First-principles data

Within DFT (LDA), GaNiFeMn in F4̄3m is found to have a net magnetic moment of 0.99 μB/atom. Experimentally, it has a saturation moment per atom of 0.8625 μB (5 K, SQUID magnetometry).